When Ba2Mg4Se5S [C2] is calculated with PET-OMat-S (machine-learned potential), the atomic volume is 26 Å³/atom. When MoAs (molybdenum monoarsenide) [P-6m2, hexagonal] (-3% uniaxial strain along [0001]) is calculated with optB86b-vdW, the atomic volume is 16 Å³/atom. We ran PET-OMat-S (machine-learned potential) on Heusler InNi2Mg and found that its atomic volume is 15 Å³/atom. When ordered TiGe0.5Si0.5 [Pmma, orthorhombic] is calculated with DFT-r2SCAN, the atomic volume is 17 Å³/atom. When Zn2Rb2OSe2 [C2/m, monoclinic] is calculated with DFT-PBEsol, the atomic volume is 23 Å³/atom. We ran DFT-PBEsol on lithium niobite (LiNbO2) and found that its atomic volume is 9 Å³/atom. As measured, it has a volume of 9.66 Å³/atom (diffraction). We ran DFT-HSE06 on B19 IrMo (-2% biaxial strain in the (001) plane) and found that its atomic volume is 14 Å³/atom. In the lab, unstrained IrMo (Pmma) shows a volume of 14.64 Å³/atom (diffraction). We ran DFT-PBEsol on Pd3Na2 [Immm, orthorhombic] and found that its atomic volume is 20 Å³/atom.